| Compound | Space group | System | Functional | Remark | Result | experiment |
|---|---|---|---|---|---|---|
| ZrVS4 | P-6m2 | -0.5% biaxial strain in the (0001) plane | HSE03 | - | calculated VBM–CBM gap 0.0 eV | - |
| NaLiO | P63/mmc | - | GW (G0W0@LDA) | - | calculated VBM–CBM gap 5.3 eV | - |
| InGa$_{2}$N$_{3}$ | Cmc2$_{1}$ | - | DFT (PBEsol) | - | cell parameter a 3.280 Å; cell parameter along the b axis 17.18 Å; lattice constant c 5.364 Å; density 6.510 g cm⁻³; mean nearest-neighbour (NN) spacing 1.975 Å; distance from gallium to the closest atom in its first coordination shell 1.931 Å | - |
| Pb$_{3}$HgSe$_{4}$ | R$\bar{3}$m | - | LAK | - | calculated minimum direct band gap 1.045 eV | - |
| CoPdNi2Si8 | Cm | - | PET-OMat-S (machine-learned potential) | - | V/N 14 Å3/atom | - |
| Pb$_{2}$TiNbO$_{6}$ | P4/mmm | at 2.5 GPa | r2SCAN+rVV10 | - | electronic DOS in a window of about ±0.2 eV centered on the Fermi energy 0.229 states/eV per atom | - |
| HfPdNi$_{2}$Ge$_{2}$ | P4mm | - | SevenNet-l3i5 (machine-learned potential) | without LO-TO splitting | highest Γ-point phonon frequency 272 cm^-1 | - |
| ordered Sn$_{0.5}$Si$_{0.5}$O$_{2}$ | C2 | (001) biaxial strain, ε = -1% | DFT (PBE) | - | longest Si bond length in the first coordination shell 1.643 Å; out-of-plane strain ε$_{⊥}$ for the (001) orientation 0.349 % | - |
| double perovskite Ca$_{3}$WO$_{6}$ | - | - | HSE06@PBE | - | calculated minimum direct band gap 5.149 eV | - |
| MnPSe$_{3}$ | C2 | - | rev-vdW-DF2 | - | net spin moment 0.0 Bohr magnetons per atom | - |
| tungstenite (WS$_{2}$) | P6$_{3}$/mmc | at 0.5 GPa | rev-vdW-DF2 | - | V/N 18 Å3/atom | WS2 (P63/mmc) at ambient pressure: volume 17.68 Å³/atom (diffraction) |
| Mg$_{2}$LaNi$_{9}$ | R$\bar{3}$m | (0001) biaxial strain, ε = +1% | r2SCAN+rVV10 | - | electronic DOS in a window of about ±0.4 eV centered on the Fermi energy 0.853 states/eV per atom; spin polarisation in the vicinity of the Fermi level -46.09 %; largest local magnetic moment (spin contribution) 0.422 μB | - |
| CrNbS$_{4}$ | P$\bar{6}$m2 | (0001) biaxial strain, ε = -1% | rVV10 | doubtful | electronic DOS in a window of about ±0.2 eV centered on the Fermi energy 0.457 states/eV per atom; energy difference ΔE with respect to the unstrained lattice 3.305 meV atom⁻¹; ⟨σ$_{∥}$⟩ (tension positive) -2.576 GPa | - |
| purple plague (AuAl$_{2}$) | - | - | r2SCAN meta-GGA | - | V/N 18 Å3/atom | volume 18.00 Å³/atom (diffraction) |
| wurtzite GeC | P6$_{3}$mc | - | HSE06@PBE | - | calculated minimum direct band gap 3.965 eV | - |
| RuCo3Si8 | Cmmm | at 2.5 GPa | DFT (PBE) | - | V/N 13 Å3/atom | - |
| MnRu$_{3}$ | P4/mmm | - | PET-OMat-S (machine-learned potential) | - | V/N 13 Å3/atom | - |
| WMo$_{2}$ | Fmmm | +4.5% strain along the [001] axis, no transverse cell relaxation | PET-OMat-S (machine-learned potential) | - | energy difference ΔE with respect to the unstrained lattice 38.33 meV atom⁻¹; uniaxial tensile stress (negative in compression) 16.32 GPa | - |
| ZnTe | F-43m | -1% biaxial strain in the (001) plane | HSE06@PBE | - | calculated VBM–CBM gap 1.9 eV | unstrained ZnTe (sphalerite, F-43m): band gap 2.25 eV (at Γ) |
| Ba$_{2}$HfO$_{4}$ | I4/mmm | under uniaxial strain of -2% in the [001] direction | DFT (PBE) | - | V/N 17 Å3/atom | - |
| AlB2-type TaB2 | P6/mmm | - | PET-MAD-S 1.6 (machine-learned potential) | - | V/N 9 Å3/atom | volume 8.81 Å³/atom (diffraction) |
| In7AlN8 | Pm | +1% biaxial strain in the (001) plane, other dimensions held | r2SCAN meta-GGA | - | mean nearest-neighbour (NN) spacing 2.101 Å; distance from indium to the closest atom in its first coordination shell 2.145 Å; longest In bond length in the first coordination shell 2.279 Å | - |
| Ge2As2Te5 | P-3m1 | +2% uniaxial strain along [11-20] | rev-vdW-DF2 | doubtful: the gap is so narrow that the bands may be inverted | hole eff. mass (directional harmonic avg.) 0.160 mₑ | - |
| VSnS$_{4}$ | Cmmm | at 3 GPa | r2SCAN meta-GGA | - | electronic DOS in a window of about ±0.2 eV centered on the Fermi energy 0.251 states/eV per atom; spin polarisation in the vicinity of the Fermi level 68.29 %; largest local magnetic moment (spin contribution) 1.285 μB | - |
| ordered Cd$_{0.5}$Zn$_{0.5}$S$_{0.5}$Se$_{0.5}$ | P3m1 | (0001) biaxial strain, ε = +1.5% | TASK | - | hole eff. mass (directional harmonic avg.) 0.489 mₑ | - |
| cubic GaAs | - | - | DFT-LDA | - | VRH Poisson's ratio 0.244; H$_{V}$ (empirical estimate) 6.935 GPa; polycrystalline longitudinal sound velocity 4.984 km/s; v$_{t}$ (polycrystal) 2.899 km/s; Debye temperature from elastic wave velocities 341.9 K | Poisson's ratio 0.24, Knoop hardness 750 kgf/mm² (300 K), longitudinal speed of sound 5.24 km/s, transverse speed of sound 3.35 km/s (single crystal, 300 K, piezoelectrically active shear mode), Debye temperature 346 K (zincblende, from elastic constants) |
| Ti2S3Te | P3m1 | - | PBE+D3(BJ) | - | V/N 20 Å3/atom | - |
| Bh CoPt | - | at 8 GPa | DFT (PBEsol) | - | V/N 13 Å3/atom | CoPt (P4/mmm) at ambient pressure: volume 13.34 Å³/atom (diffraction) |
| Na$_{2}$O | Pn$\bar{3}$m | - | RPBE | - | lowest zone-centre optic mode frequency (negative when imaginary) 15.21 cm^-1 | - |
| MgMn4O8 | R-3m | no spin | DFT (PBEsol) | - | cell parameter a 5.406 Å; lattice constant c 15.21 Å; density 4.815 g cm⁻³; mean nearest-neighbour (NN) spacing 1.906 Å | - |
| Ti | Fm$\bar{3}$m | under uniaxial strain of -0.8% in the [110] direction | r2SCAN meta-GGA | - | electronic DOS in a window of about ±0.2 eV centered on the Fermi energy 1.510 states/eV per atom; mean carrier speed at the Fermi energy 3.672 10⁵ m/s | - |
| ordered SnS$_{0.5}$Te$_{0.25}$Se$_{0.25}$ | Pm | - | rVV10 | - | distance from sulfur to the closest atom in its first coordination shell 2.679 Å; longest S bond length in the first coordination shell 2.728 Å | - |